Calculated properties

- cubic intermetallic Ti3Ru in #225, at a pressure of 2.5 GPa: AM05 N(E) within ~0.2 eV of EF 1.736 states/eV per atom, ⟨vF⟩ 3.165 10⁵ m/s, largest atomic spin magnetic moment 0.000 μB
- In3P2Sb in I4/mmm: r²SCAN-L N(E) within ~0.2 eV of EF 0.538 states/eV per atom
- rhombohedral MoSTe in #166, lattice parameters set to TiSTe values: rev-vdW-DF2 N(E) within ~0.2 eV of EF 0.416 states/eV per atom
- rhombohedral intermetallic Nb2Co3Cu in #166, (10-10) plane strained biaxially by -1%: r2SCAN meta-GGA N(E) within ~0.2 eV of EF 1.202 states/eV per atom, E_strain 3.520 meV atom⁻¹, mean in-plane stress (negative in compression) -4.542 GPa
- cubic intermetallic MnGa4 in #229, (110) plane strained biaxially by +2%: MVS (remark: not the ground state) N(E) within ~0.2 eV of EF 0.382 states/eV per atom, spin polarization near EF 74.16 %, largest atomic spin magnetic moment 1.255 μB [measured: unstrained MnGa4 (cubic PtHg4 type, Im-3m): ordered moment 0.8 μB (for Mn, 1.5 K, neutron powder diffraction)]
- orthorhombic intermetallic La4PdAg3 in #25: BLYP N(E) within ~0.2 eV of EF 1.028 states/eV per atom
- Ta2Co3NiSi4 in C222: MS1 N(E) within ~0.2 eV of EF 0.409 states/eV per atom, spin polarization near EF 4.09 %, largest atomic spin magnetic moment 0.319 μB
- trigonal Nb3ZrBi2P2 (niobium zirconium bismuth phosphide) in #156: AM05 N(E) within ~0.2 eV of EF 0.572 states/eV per atom
- rhombohedral intermetallic Sc2FeCo3 in #166: DFT (PBEsol) N(E) within ~0.2 eV of EF 1.179 states/eV per atom, spin polarization near EF -17.03 %, largest atomic spin magnetic moment 1.845 μB, MAE per atom (> 0 for easy axis) -0.072 meV atom⁻¹, K_MCA (> 0 for an easy axis) -0.887 MJ/m³, orbital magnetic moment of the most magnetic element 0.041 μB
- cubic intermetallic MgCoIrSn in #216: M06-SX N(E) within ~0.2 eV of EF 0.311 states/eV per atom, spin polarization near EF 3.67 %, largest atomic spin magnetic moment 1.805 μB
- cubic intermetallic MoPt3 in #221: rSCAN N(E) within ~0.2 eV of EF 0.708 states/eV per atom, ⟨vF⟩ 3.744 10⁵ m/s, spin polarization near EF 68.30 %, largest atomic spin magnetic moment 1.650 μB
- hcp Cu: DFT (PBEsol) N(E) within ~0.2 eV of EF 0.321 states/eV per atom, ⟨vF⟩ 9.990 10⁵ m/s, G_VRH 57.64 GPa, VRH Young's modulus 154.8 GPa, elastic stiffness constant C11 246.2 GPa, elastic stiffness constant C12 141.4 GPa [measured: Cu (Fm-3m): shear modulus 46 GPa (99.90% pure); Cu (fcc, Fm-3m): Young's modulus 120 GPa]